First-principles data

At the r²SCAN level, the (101) facet of Hf5 Mo1 Ru4 (#123) (12.6 Å thin film) shows a surface energy of 2.91 J/m2. At the r²SCAN level, the (110) facet of Pb2 S3 Se3 Sn4 (#10) (10.8 Å thin film) shows a mean distance to the nearest neighbour of 2.720 Å, a distance between the film's outermost nuclei of 9.889 Å and a shortest distance between two atoms of 2.550 Å. At the optB88-vdW level, the (001) facet of B3 C1 V3 (#63) (7.4 Å thin film) (remark: doubtful: it includes the strain energy of another functional's geometry) shows a surface energy of 3.67 J/m2. At the PBEsol level, the (11-20) facet of Al6 Co1 Cu3 (#156) (6.1 Å thin film) shows a density of states within about 0.2 eV of the Fermi level of 0.410 states/eV per atom. At the r2SCAN+SOC level, keithconnite (Pd$_{20}$Te$_7$) (remark: doubtful: it includes the strain energy of another functional's geometry) shows a formation energy of -0.28 eV/atom. At the HSEsol level, Co3 Fe2 Ir7 (#65) shows a density of states within about 0.4 eV of the Fermi level of 0.539 states/eV per atom, a spin polarisation near the Fermi level of 14.48 %, a largest spin moment on one atom of 3.539 μB and an energy of mixing from Fe5Ir7 and Co5Ir7 in the Cmmm structure of -58.45 meV/atom. When undoped ScVO4 (I41/amd) is measured, the optical gap is 3.49 eV (77 K, lowest band of the luminescence excitation spectrum). According to r²SCAN, a Bi-on-Sc substitution in zircon ScVO$_4$ (on 1 of 6 sublattice sites) has a computed widest gap near the Fermi level of 2.333 eV and a computed gap between filled and empty levels of 2.333 eV. According to MS-PBEl, In1 Ir4 Ti3 (#123) has a density of states within about 0.4 eV of the Fermi level of 0.567 states/eV per atom.